compound; space group; case; theory; remark; result; experiment
orthorhombic Sr2HgP2; #36; -; r2SCAN meta-GGA; -; "lattice constant a 4.340 Å; lattice constant b 16.61 Å; lattice constant c 7.494 Å"; -
monoclinic ordered Sn0.6Ge0.4SSe; #8; two-dimensional structure, 1 layer; rVV10; doubtful; ionization potential 5.98 eV; -
tetragonal CuAl3P2Se2; #115; Sn_P center, 1 in 8; HSE06 hybrid DFT; doubtful: it includes the strain energy of another functional's geometry; substitution energy 3.26 eV; -
rhombohedral CaAg2Ga; #166; (10-10) slab, 5.2 Å film; DFT-LDA; -; work function 3.46 eV; -
Ca2MnI6; P-31m; sheet, 2 layers; HSE06 hybrid DFT; -; calculated band gap 4.17 eV; -
monoclinic ScRh4; #12; -; r2SCAN meta-GGA; -; "lattice constant a 8.652 Å; lattice constant b 3.921 Å; lattice constant c 6.120 Å"; -
tetragonal MnAlSi; #129; (001) slab, 11.4 Å film; DFT (PBEsol); -; "density of states within about 0.2 eV of the Fermi level 0.638 states/eV per atom; spin polarisation near the Fermi level -28.03 %; largest spin moment on one atom 1.703 μB"; -
Ti3InN; C2/m; (010) surface, 6.2 Å film; DFT (PBEsol); -; work function 3.84 eV; -
PtCoMn4; P21/m; -; DFT (PBEsol); doubtful; net magnetic moment 0.06 μB per atom; -
wurtzite CdS; #186; Ge_S center, 1 in 24; HSE06 hybrid DFT; -; "calculated widest gap near the Fermi level 1.065 eV; calculated gap between filled and empty levels 1.065 eV; net spin moment of the cell 2 μB; largest spin moment on one atom 0.537 μB"; undoped CdS (P63mc): band gap 2.5 eV
monoclinic ordered Zr2Ni4Al0.5Ga0.5Sb; #12; -; r2SCAN meta-GGA; -; formation energy -0.61 eV per atom; -
ScPdSn; P-62c; -; r2SCAN+rVV10; doubtful; density of states within about 0.4 eV of the Fermi level 0.382 states/eV per atom; -
monoclinic SnSi2N4; #6; -; MACE-MPA-0 (machine-learned potential); -; formation energy -0.61 eV per atom; -
monoclinic ordered Si0.5Ge0.5S; #5; -; r2SCAN+D3(BJ); -; energy of mixing from SiS and GeS in the Imma structure 10.80 meV/atom; -
tetragonal ordered In0.8Al0.2P; #119; (100) slab, 4.1 Å film; r2SCAN meta-GGA; -; calculated band gap 2.09 eV; In0.8Al0.2P (P63mc): band gap 1.8 eV (nanostructure, 300 K, broad cathodoluminescence peak assigned to the shell)
rhombohedral Ni3AuSb8; #148; (0001) slab, 10.9 Å film; r2SCAN meta-GGA; -; "mean distance to the nearest neighbour 2.540 Å; distance between the film's outermost nuclei 9.773 Å; shortest distance between two atoms 2.479 Å"; -
2H-WS2; #194; Mg_W center, 1 in 8; r2SCAN+D3(BJ); -; substitution energy 3.33 eV; -
rhombohedral CdCN2; #166; Fe_Cd center, 1 in 13; GAM; doubtful: it includes the strain energy of another functional's geometry; substitution energy 1.08 eV; -
FePbO3; R-3; -; HSE06 hybrid DFT; doubtful: the run may have ended in a false, metastable or unconverged electronic or spin state; largest spin moment on one atom 2.129 μB; FePbO3 (charge-ordered orthorhombic perovskite superstructure, Cmcm): ordered moment 3.8 μB (for Fe, 2 K, neutron powder diffraction)
Cd3Zn2S4Te; C2; Au substituting for Cd (site 1 of 3), 1 in 9; r2SCAN meta-GGA; doubtful; "net spin moment of the cell 0.500 μB; largest spin moment on one atom 0.096 μB"; -
trigonal Sc4Cu4PO7; #164; far pair; r2SCAN meta-GGA; -; "net spin moment of the cell 2 μB; largest spin moment on one atom 0.239 μB; interaction energy of the pair (negative for attraction) 0.227 eV"; -
MgSc5CuNi5; Cm; -; r2SCAN meta-GGA; -; "density of states within about 0.4 eV of the Fermi level 0.623 states/eV per atom; energy of mixing from MgSc5Cu6 and MgSc5Ni6 in the Immm structure 0.825 meV/atom"; -
hexagonal RbNiBr3; #194; (10-10) slab, 12.5 Å film; HISS; not the ground state; ionization potential 6.67 eV; -
SrLaPt2P2; P-3m1; (11-20) surface, 4.1 Å film; r2SCAN meta-GGA; -; "mean distance to the nearest neighbour 2.523 Å; distance between the film's outermost nuclei 2.536 Å; shortest distance between two atoms 2.301 Å"; -
2H-YCuO2; P63/mmc; (11-20) surface, 3.5 Å film; r2SCAN+D3(BJ); -; electron affinity 2.28 eV; -
orthorhombic PtAuGa2; #26; -; WC; doubtful: it includes the strain energy of another functional's geometry; formation energy -0.43 eV per atom; -
TaPd3; -; (10-10) film, about 14 Å thick ({10-10} on the underlying hexagonal axes), with Pt for the outermost Pd; r2SCAN meta-GGA; -; density of states within about 0.2 eV of the Fermi level 0.538 states/eV per atom; -
Zr3Se4; -; (001) film, about 12 Å thick, with Te for the outermost Se; HISS; -; calculated band gap 0.00 eV; -
Mn2CuAs2O8; P-1; (001) surface, 18.5 Å film; HSE12; -; ionization potential 7.37 eV; -
tetragonal YAg2Si2; #139; neutral N_i center, 25-atom cell; r2SCAN meta-GGA; -; density of states within about 0.4 eV of the Fermi level 0.223 states/eV per atom; -
tetragonal NdRhSi3; #107; -; HSE06 hybrid DFT; -; "density of states within about 0.4 eV of the Fermi level 0.253 states/eV per atom; spin polarisation near the Fermi level 0.60 %; largest spin moment on one atom 3.029 μB"; -
NaP; -; film, in (001) orientation,, about 10 Å thick, with Li for the outermost Na; HSEsol; -; calculated smallest direct gap 2.058 eV; -